First-principles data

* Au3Ag7 [C2/m]: DFT-HSE06 V/N 17.6 Å³/atom
* L12 Fe3Ga, parallel spins: SOGGA V/N 11.6 Å³/atom; vs experimental value: Fe3Ga (Pm-3m): volume 12.45 Å³/atom (diffraction)